Ag2Nb4O11 in Cc, at 300 K; r2SCAN; lattice thermal conductivity 1.4 W/(m K); isotopically pure lattice thermal conductivity 1.4 W/(m K); lattice thermal conductivity in 100 nm grains 1.4 W/(m K); lattice thermal diffusivity 0.54 mm²/s; isochoric heat capacity 2.64 MJ/(m³ K); heat capacity weighted anharmonic linewidth percent of frequency 6.3
tetragonal Si1 Zr3 in P4_2/n, absolute temperature 300 K; r2SCAN (remark: metallic, and in good metals electrons carry most of the heat; the lattice part leaves out scattering by electrons, so may be too high); lattice thermal conductivity (a) 5.2 W/(m K); lattice thermal conductivity (b) 5.2 W/(m K); lattice thermal conductivity (c) 6.4 W/(m K)
trigonal Co1 In1 O6 Te1 in P312, absolute temperature 600 K; r2SCAN+U; lattice thermal conductivity 9.0 W/(m K); isotopically pure lattice thermal conductivity 9.1 W/(m K); lattice thermal conductivity in 100 nm grains 6.0 W/(m K); lattice thermal diffusivity 2.7 mm²/s; isochoric heat capacity 3.39 MJ/(m³ K); heat capacity weighted anharmonic linewidth percent of frequency 1.5
MnSc2TeO8 in Cmmm, at 300 K; r2SCAN+U; lattice thermal conductivity 21 W/(m K); isotopically pure lattice thermal conductivity 22 W/(m K); lattice thermal conductivity in 100 nm grains 12 W/(m K); lattice thermal diffusivity 8.0 mm²/s; isochoric heat capacity 2.69 MJ/(m³ K); heat capacity weighted anharmonic linewidth percent of frequency 1.0
Sm3TaO7 in C2221, at 300 K; r2SCAN; lattice thermal conductivity 3.1 W/(m K); isotopically pure lattice thermal conductivity 3.1 W/(m K); lattice thermal conductivity in 100 nm grains 2.2 W/(m K); lattice thermal diffusivity 1.3 mm²/s; isochoric heat capacity 2.35 MJ/(m³ K); heat capacity weighted anharmonic linewidth percent of frequency 3.2
AgIn3Sb2Te2 in P-4m2, at 300 K; r2SCAN+rVV10; lattice thermal conductivity (a) 3.0 W/(m K); lattice thermal conductivity (b) 3.0 W/(m K); lattice thermal conductivity (c) 1.8 W/(m K)
monoclinic Cu2 Se1 Sn1 Te3 Zn1 in Cm, absolute temperature 300 K; r2SCAN+rVV10; lattice thermal conductivity (a) 8.3 W/(m K); lattice thermal conductivity (b) 8.1 W/(m K); lattice thermal conductivity (c) 7.7 W/(m K)
wurtzite BeO in P63mc, at 300 K; r2SCAN; lattice thermal conductivity 380 W/(m K); isotopically pure lattice thermal conductivity 390 W/(m K); lattice thermal conductivity in 100 nm grains 160 W/(m K); lattice thermal diffusivity 120 mm²/s; isochoric heat capacity 3.06 MJ/(m³ K); heat capacity weighted anharmonic linewidth percent of frequency 0.18; vs observed: thermal conductivity 370 W/(m K) (300 K)